Calculations on cubic double perovskite Ba$_{2}$MgWO$_{6}$ with SevenNet-l3i5 (machine-learned potential) yield a volume per atom of 14.0 Å3/atom. In experiments on Ba2MgWO6 (Fm-3m), the volume is 13.32 Å³/atom (diffraction).
With HSE06, we obtain for Sc$_{2}$Nb$_{2}$Fe$_{2}$SiGe$_{3}$ [Cm, No. 8] (+1.5% (100) biaxial strain) a volume per atom of 16.0 Å3/atom.